DFT results

PBE0 predicts that β-NaFeO2-type MgSiN₂ has a calculated widest DOS gap near the Fermi level EF of 6.292 eV and a calculated HOMO-LUMO energy gap ΔEHL of 6.292 eV. Experimentally, MgSiN2 (Pna21) has a band gap of 5.6 eV (wurtzite-type superstructure, orthorhombic, powder, X-ray absorption and emission spectroscopy).
HSE06 predicts that V(Te)⁰ (site 1 of 2) in P1 Sn1 Te2 Y4 (P2/m) (32 atoms/cell) has a density of states within about 0.4 eV of the Fermi energy of 0.329 states/eV per atom.
SG4 predicts that a two-dimensional structure of Hf1 S9 Se1 Sn4 (Cm) (1L) (remark: doubtful: it includes the strain energy of another functional's geometry) has an E_f of -0.61 eV per atom.
PBEsol predicts that Ca1 Ga1 Pd1 Zn1 (R3m) has an average volume per atom of 20.3 Å^3/atom.
SOGGA gives O substituting for Cl (5-fold site) in FrCuCl3 (C2/c) (1 in 18) a M_tot per cell of 5.001 μB and a maximum local spin moment of 0.504 μB.
PET-MAD-S 1.6 (machine-learned potential) gives Hf2TiTe6 (C2/m) (remark: doubtful: it includes the strain energy of another functional's geometry) an E_f of -0.93 eV per atom.
PBEsol gives the (110) Ba1 F6 Si1 surface (Fm3̄m) (d_slab = 15.1 Å) an ionization potential of 7.37 eV.
LDA gives the (010) Au2 P1 Rb1 Se4 surface (I222) (d_slab = 12.0 Å) an electron affinity χ of 3.90 eV.
BEEF-vdW gives Sb(Sn) in Cl6 Sn1 Zr1 (R3̄) (substituted fraction x = 1/4) a M_tot per cell of 0.998 μB and a maximum local spin moment of 0.205 μB.
PBEsol predicts that V(O)⁰ (next to 3 Fe and 1 Zn) in Fe4 Mn1 O8 Zn1 (F4̄3m) (vs. pure elements, 28 atoms/cell) has an E_f of 3.34 eV.
SevenNet-l3i5 (machine-learned potential) gives Teᵢ⁰ in Cd6 Se5 Te1 (Pmm2) (vs. pure elements, 24 atoms/cell) an E_f of 1.53 eV.
PBEsol predicts that the (112̄0) Cd4 Mg1 S2 Te3 surface (R3m) (d_slab = 4.4 Å) has an electron affinity χ of 3.51 eV.
PBEsol predicts that C4 Sc2 Zr3 (C2/m) has an incompressibility of 160 GPa.
rSCAN gives Cs2AsP2 (C2/m) (remark: doubtful: it includes the strain energy of another functional's geometry) an E_f of -0.56 eV per atom.
LDA predicts that the (001) Ge1 Te4 Y5 surface (I4/m) (d_slab = 9.0 Å) (remark: doubtful: it includes the strain energy of another functional's geometry) has a surface energy σ of 0.66 J/m^2.
PBEsol predicts that Fe1 Ni2 Pt3 (P1̄) has a magnetic moment per atom of 0.88 Bohr magnetons per atom.
mBEEF predicts that the (100) surface of CaNi2Ga2 (P4/nmm) (4.1 Å film) (remark: doubtful) has a work function of 2.87 eV.
AM05 predicts that Ba3FeTa2O9 (P-3m1) has a magnetic moment per atom of 0.27 Bohr magnetons per atom.
PBEsol gives the (100) surface of MgPt4Pd4 (I4/mmm) (8.3 Å film) a work function of 5.05 eV.
r2SCAN gives V(N)⁰ in Mo1 N3 W2 (C2) (36 atoms/cell) a density of states within about 0.4 eV of the Fermi energy of 0.476 states/eV per atom.
HSE06 gives a neutral Hf vacancy in Hf4InGa (P4/mcc) (24-atom cell) a density of states within about 0.4 eV of the Fermi energy of 0.645 states/eV per atom.
PBEsol predicts that the (010) surface of PbSO3 (P21/m) (5.3 Å film) has a calculated minimum vertical band gap of 3.400 eV.
EV93 gives the (100) surface of BaMgBiH (P4/nmm) (7.1 Å film) an electron affinity χ of 2.35 eV.
r2SCAN predicts that Sb(Hg) in Cd1 Hg1 Te4 Zn2 (P4̄m2) (substituted fraction x = 1/4) has a substitution energy E_sub of 2.19 eV.